Within LDA, CdVO₃ in Cmcm, orthorhombic (started as Cmc21) is found to have a maximum site-projected spin moment of 0.978 μB and an energy difference ΔE with respect to the Cmcm phase of 0.00 meV atom⁻¹.
Within r2SCAN, RbNa3Mn2F12 in P-4m2 is found to have a maximum site-projected spin moment of 2.820 μB.
ScMnSe₃ in C2/m, monoclinic was studied in rev-vdW-DF2, where its maximum site-projected spin moment equals 3.481 μB.
Within mBJ, MnAl₂O₄ spinel in Fd3̄m, cubic is found to have a maximum site-projected spin moment of 4.447 μB. As measured, it has an ordered moment of 3.91 μB (cubic, for Mn, 4.2 K).
Within rSCAN, alpha-Fe₂O₃ (+4.5% biaxial strain in the (0001) plane, other dimensions held) (remark: doubtful: the run may have ended in a false, metastable or unconverged electronic or spin state) is found to have a maximum site-projected spin moment of 4.031 μB. When unstrained Fe2O3 (α, corundum, R-3c) is measured, the ordered moment is 5 μB (for Fe, approximate, neutron diffraction).
Ag₂CoAl in P3m1, trigonal was studied in PBE (remark: doubtful), where its maximum site-projected spin moment equals 1.150 μB.
Within HSE06, ScBi₂FeO₆ in R3, rhombohedral (+2.25% biaxial strain in the (0001) plane) (remark: not the ground state) is found to have a maximum site-projected spin moment of 3.995 μB.
Within PBE+U, Mn₂TeO₆ in P4₂/mnm, tetragonal is found to have a maximum site-projected spin moment of 3.940 μB.
Within r2SCAN, Rb₂Fe₃ZnF₁₂ in C2/m, monoclinic is found to have a maximum site-projected spin moment of 4.210 μB.
Within r2SCAN, ordered Rb₁.₅K₀.₅MnF₆ in P4̄m2, tetragonal is found to have a maximum site-projected spin moment of 2.820 μB.
CoRh2O4 in Fd-3m was studied in LDA, where its maximum site-projected spin moment equals 2.237 μB. In experiments on it, the ordered moment is 3.11 μB (for Co, at 4 K, by neutron diffraction, on a powder).
Within HSE06, Li₂CoCl₄ in Cmmm, orthorhombic (remark: doubtful: the run may have ended in a false, metastable or unconverged electronic or spin state) is found to have a maximum site-projected spin moment of 2.677 μB. In the lab, it shows an ordered moment of 2.1 μB (for Co, 1.5 K, zero-field neutron powder diffraction).
CdMnSe2 in C2/m (+0.5% biaxial strain in the (010) plane) was studied in PBEsol, where its maximum site-projected spin moment equals 4.142 μB, its E_strained − E_unstrained equals 0.321 meV atom⁻¹ and its direction-averaged in-plane stress σ_ip (positive for tension) equals 0.578 GPa.
Within r2SCAN, K₆Co₂O₅ in P4₂/mnm, tetragonal is found to have a maximum site-projected spin moment of 2.460 μB.
Within PBEsol, a 2D sheet of ordered FeSe₀.₅Te₀.₅ is found to have a maximum site-projected spin moment of 1.895 μB.
Within HSEsol, a 2D sheet of SbVSe₄ (+1.6% uniaxial strain in its plane, at right angles to a shortest lattice vector) is found to have a maximum site-projected spin moment of 1.673 μB.
Mg2Co2Ir2O9 in P-3c1 was studied in r2SCAN, where its maximum site-projected spin moment equals 0.900 μB.
Within PBE+U, Cs₂Sb₂Ni₂O₇ in P3̄m1, trigonal is found to have a maximum site-projected spin moment of 2.040 μB.
Within LDA+U, VSnS4 in P3m1 (-0.75% biaxial strain in the (0001) plane) is found to have a maximum site-projected spin moment of 1.360 μB.
Within r2SCAN, ordered Cs₁.₅K₀.₅VF₆ in P4̄m2, tetragonal is found to have a maximum site-projected spin moment of 0.960 μB.
GdIr2Si in Pnma was studied in PBE+U, where its maximum site-projected spin moment equals 6.890 μB.
Within PBE+U, Rb₄CuFeF₈ in I4/mcm, tetragonal is found to have a maximum site-projected spin moment of 3.790 μB.
VSnS₂Se₂ in P3m1, trigonal was studied in LDA, where its maximum site-projected spin moment equals 1.121 μB.
Ni2HfTiO6 in R3 was studied in PBE, where its maximum site-projected spin moment equals 1.556 μB.